Compound	Symmetry	Functional	V/N [A^3/atom]	observed
NiSb	F-43m	DFT (PBE)	23.1	NiSb (P63/mmc): volume = 17.22 Å³/atom (diffraction)
ScBiSe₂Te	R3m	PET-OMat-S+D3(BJ) (machine-learned potential)	27.1	-